DFT results

Within DFT-PBEsol, LiLuNiPb [F-43m] is found to have an electron effective mass of 0.66 m_e.
Within DFT-r2SCAN, Na2InBiCl6 [R3] (fixed Na2InBiBr6 cell) is found to have a hole mass (harmonic mean over directions) of 1.052 m_e.
In the lab, SiO2 (amorphous) shows an electron mass of 0.5 m_e (film, tunnelling effective mass, thermally grown thin oxide, Fowler-Nordheim tunnelling). Within DFT-PBEsol, silica [P212121] (biaxially strained by -0.5% in the (001) plane) is found to have an electron effective mass of 0.54 m_e.
In3Ga4P3Sb4 [R3m] (under 2 GPa pressure) was studied in DFT-r2SCAN, where its lattice constant a equals 4.212 Å, its lattice constant c equals 73.01 Å, its density equals 5.345 g/cm³, its mean distance to the nearest neighbour equals 2.534 Å, its shortest distance from Ga to its first shell of neighbours equals 2.346 Å and its longest distance from Ga to its first shell of neighbours equals 2.633 Å.
Within DFT-PBEsol, ordered SrMg0.5Cd1.5 [Cm] is found to have an elastic Debye temperature of 181.6 K.
In the lab, Cu2CdSiS4 (Pmn21) shows a volume of 19.24 Å³/atom (diffraction). Cu2CdSiS4 [I-42m] was studied in DFT-HSE06, where its volume equals 19.4 Å³/atom.
Within DFT-HSE06, CaCdAs [C2/m] is found to have an elastic Debye temperature of 259.5 K.
Within PBEsol0, TiSn3SSe7 [P3m1] (biaxially strained by +1.5% in the (0001) plane) is found to have a computed smallest direct gap of 1.641 eV.
Within DFT (LDA), A15 V3Au (uniaxially strained by -2% along [110]) is found to have a density of states within about 0.2 eV of the Fermi level of 1.774 states/eV per atom.
Li2SnTe3 [Cm] (Imm2 ordering) was studied in DFT-HSE06, where its computed band gap equals 1.14 eV.
InMgSb [R3m] was studied in PET-OMAD-S (machine-learned potential), where its bulk modulus equals 38 GPa.
Within DFT-HSE06, Ir2Pb5 [C2/c] is found to have a density of states within about 0.4 eV of the Fermi level of 0.408 states/eV per atom.
Within AM05, Y5Ti3N8 [R-3m] (uniaxially strained by +0.8% along [1-100]) is found to have a density of states within about 0.4 eV of the Fermi level of 0.285 states/eV per atom.
Within MACE-MPA-0 (machine-learned potential), Sr4AgCu3 [Pmm2] is found to have a shear modulus (Hill average) of 15.01 GPa, a Young's modulus (Hill average) of 37.86 GPa, a Poisson's ratio (Hill average) of 0.261, a longitudinal speed of sound in a polycrystal of 3.208 km/s, a transverse speed of sound in a polycrystal of 1.824 km/s and an elastic Debye temperature of 194.6 K.
RbIrS2 [P63/mmc] was studied in PET-OMat-S (machine-learned potential), where its formation energy equals -0.66 eV/atom.
Within OFR2, Au6NiBi [P4/mmm] is found to have a volume of 17.8 Å³/atom.
Within DFT-PBEsol, Ca2Ag3Ga [R-3m] is found to have an elastic constant C33 of 104.0 GPa, an elastic constant C44 of 21.22 GPa, a Poisson's ratio (Hill average) of 0.314, a longitudinal speed of sound in a polycrystal of 4.007 km/s, a transverse speed of sound in a polycrystal of 2.087 km/s and an elastic Debye temperature of 253.0 K.
Within M06-SX, CsKNa2Mg4P4 [I4mm] is found to have a computed band gap of 1.86 eV.
Within DFT-HSE06, Nb3Al2Mo4 [P-3m1] (-1.5% uniaxial strain along [1-100]) is found to have an energy relative to the unstrained cell of 1.663 meV/atom and a uniaxial stress, positive in tension of -2.564 GPa.
MnSi6 [Cmcm] (fixed MnAl6 cell) was studied in r²SCAN+rVV10, where its magnetic moment equals 0.37 μB/atom.
Within DFT-r2SCAN, CrPt2In [P4/mmm] is found to have an elastic Debye temperature of 294.6 K.
Within HISS, Si6H14O5 [C2] (under 3 GPa pressure) is found to have a computed smallest direct gap of 5.159 eV.
Within DFT-PBEsol, Fe4Pd3Ni [I4/mmm] (-0.8% biaxial strain in the (001) plane) is found to have a strain normal to the (001) plane of 0.835 %.
Within HSE06+D3, β-krypton difluoride is found to have a lowest optical phonon at the zone centre (negative if imaginary) of 40.79 cm⁻¹.